## rhombohedral CdGeO$_3$ [No. 167], -2% biaxial strain in the (0001) plane
WC results
orientationally averaged effective hole mass (harmonic average): 1.785 m_0

## rhombohedral Co$_2$Te$_3$ [No. 148]
MACE-MPA-0 (machine-learned potential) results
ΔH$_f$: -0.20 eV atom⁻¹

## monoclinic Ta$_3$VO$_{10}$ [No. 6], +2% biaxial strain in the (001) plane, other dimensions held
PBE0 results
calculated minimum vertical band gap: 3.659 eV

## ordered WS$_{1.5}$Se$_{0.5}$, nanosheet, on the lattice of Ti2S3Se
PBEsol+SOC results
remark: doubtful
electron affinity: 4.33 eV

## trigonal WTaN$_2$ [No. 156]
SCAN results
remark: doubtful: it includes the strain energy of another functional's geometry
ΔH$_f$: -0.40 eV atom⁻¹

## Pb2SSe, sheet
DFT-HSE06 results
remark: doubtful
electron affinity: 2.82 eV

## trigonal NbSiC$_2$ [No. 156]
DFT-PBEsol results
mean density of states in a window of roughly ±0.4 eV centred on E$_F$: 0.367 states/eV per atom

## rutile GeO$_2$ [No. 136], +1% uniaxial strain along [001]
DFT-PBE results
calculated minimum vertical band gap: 0.809 eV
lab value: unstrained GeO2 (rutile, P42/mnm): band gap = 4.68 eV (10 K, optical absorption)

## KI [Pm-3m]
DFT-PBEsol results
remark: without LO-TO splitting
highest optical phonon frequency at Γ: 75 cm-1
lab value: KI (Fm-3m): highest zone-centre phonon = 101 cm⁻¹ (film, far-infrared transmission)

## LiNbO3-type MnTiO$_3$
BLYP results
remark: doubtful
electron effective mass: 2.24 m_0

## LaYAl2O6 [R32], +1.2% uniaxial strain along [0001]
MACE-MPA-0 (machine-learned potential) results
energy relative to the unstrained structure: 1.585 meV atom⁻¹
applied uniaxial stress (σ > 0 for tension): 3.881 GPa

## Pb2ZrSnO6 [R3m]
DFT-PBEsol results
remark: doubtful: it includes the strain energy of another functional's geometry
ΔH$_f$: -1.99 eV atom⁻¹

## MgCdSnGeO6 [R3], +3% biaxial strain in the (0001) plane
DFT-r2SCAN results
orientationally averaged effective hole mass (harmonic average): 2.090 m_0
energy relative to the unstrained structure: 22.06 meV atom⁻¹
average in-plane stress (σ$_{xx}$ + σ$_{yy}$)/2 (tensile > 0): 10.72 GPa

## Cd2STe [P4/mmm]
DFT-PBE results
ΔH$_f$: -0.31 eV atom⁻¹

## cubic Cs$_2$KAsI$_6$ [No. 225]
PET-OMat-S (machine-learned potential) results
average volume per atom: 49.6 Å^3/atom

## tetragonal NbRu
DFT-PBEsol results
average band velocity magnitude at E$_F$: 4.659 10⁵ m/s